Computed values

When Ba$_{4}$HfO$_{6}$ in R$\bar{3}$c is calculated with r²SCAN, the shear modulus G is 40 GPa and the elastic modulus is 103 GPa.
When Ba2Sc8Ir5Cu3 in I4/mmm is calculated with r²SCAN, the volume per atom is 23 Å^3/atom.
When Hf$_{2}$GeO$_{6}$ in I4$_{1}$/a is calculated with r²SCAN, the volume per atom is 11 Å^3/atom.
We ran r²SCAN on a (210) slab of VCoP in Pnma and found that its specific surface energy is 2.1 J/m2.
We ran r²SCAN on the (20-23) surface of Hf3Nb4N8 in P63/mmc and found that its specific surface energy is 2.5 J/m2.
When TiW$_{2}$N$_{4}$ in Pnnm is calculated with r²SCAN, the mass density is 10.61 g/cm^3, the E$_{coh}$ per atom is 6.71 eV atom⁻¹ and the N(E$_{F}$) is 0.057 per eV per atom.
When Cs3Sc2Te4 in P-3m1 is calculated with r2SCAN+rVV10, the mass density is 4.51 g/cm^3, the ΔE vs. competing phases is 88 meV per atom, the E$_{coh}$ per atom is 3.61 eV atom⁻¹ and the N(E$_{F}$) is 0.37 per eV per atom.
When a (11$\bar{2}$0) slab of Fe$_{2}$Co in P$\bar{3}$m1 is calculated with r²SCAN, the specific surface energy is 2.7 J/m2.
When farringtonite tribasic magnesium phosphate in P2$_{1}$/c is calculated with r²SCAN, the incompressibility is 82 GPa. In experiments on it, the bulk modulus is 81.6 GPa (chopinite (Mg-sarcopside), Mg3(PO4)2-II, powder, 300 K, synchrotron energy-dispersive XRD).
We ran r²SCAN on the (311) surface of Be11NiSe12 in Fdd2 (remark: perhaps lowered by a distortion) and found that its specific surface energy is 0.2 J/m2.
When niobia in I$\bar{4}$m2 is calculated with r²SCAN, the formation enthalpy is -2.8 eV atom⁻¹. Experiment gives Nb2O5 (Ta2O5 type) a formation enthalpy of -1904 kJ/mol (298 K).
When a (310) slab of Mn$_{5}$As$_{4}$ in P$\bar{4}$3m is calculated with r²SCAN, the work function is 5.0 eV.